[r2SCAN] hcp Mg in P6_3/mmc (remark: without LO-TO splitting): highest zone-center phonon frequency = 268 cm-1; vs experimental value: highest zone-centre phonon 7.23 THz (hcp, 290 K, Γ3+ mode, from force-constant fit to measured phonon data)
[r2SCAN] RuAsSb in Pmn2_1 (remark: without LO-TO splitting): highest zone-center phonon frequency = 280 cm-1
[PET-MAD-S 1.6+D3(BJ) (machine-learned potential)] B2NP in P-6m2 (remark: without LO-TO splitting): highest zone-center phonon frequency = 1392 cm-1
[PBE] AlGaSc2N4 in R3m, pressure: 9 GPa (remark: without LO-TO splitting): highest zone-center phonon frequency = 720 cm-1
[PET-OMat-S (machine-learned potential)] Si8C5Ge3 in Cm (remark: without LO-TO splitting): highest zone-center phonon frequency = 781 cm-1
[PBEsol] AlInS3 in R-3 (remark: without LO-TO splitting): highest zone-center phonon frequency = 377 cm-1
[SevenNet-l3i5 (machine-learned potential)] Al2CoRu in P4/mmm, -2.4% (001) biaxial strain (remark: without LO-TO splitting): highest zone-center phonon frequency = 333 cm-1
[PBE] WC-type NbN in P-6m2, -1.6% (0001) biaxial strain (remark: without LO-TO splitting): highest zone-center phonon frequency = 537 cm-1
[PBEsol] TaSbO5 in P2/m (remark: without LO-TO splitting): highest zone-center phonon frequency = 980 cm-1
[PBE+D3(BJ)] MgSiN2 in P3m1 (remark: without LO-TO splitting): highest zone-center phonon frequency = 1043 cm-1; vs experimental value: MgSiN2 (wurtzite-derived orthorhombic, Pna21): highest zone-centre phonon 1026 cm⁻¹ (powder, Raman)
[MACE-MPA-0 (machine-learned potential)] Zn2Fe6BN in P4/mmm (remark: without LO-TO splitting): highest zone-center phonon frequency = 702 cm-1
[rev-vdW-DF2] rock-salt PbSe in Fm-3m, +1% [110] uniaxial strain (remark: without LO-TO splitting): highest zone-center phonon frequency = 49 cm-1; vs experimental value: unstrained PbSe (Fm-3m): zone-centre TO phonon 5.4 meV, or 43.6 cm⁻¹ (far-infrared reflection)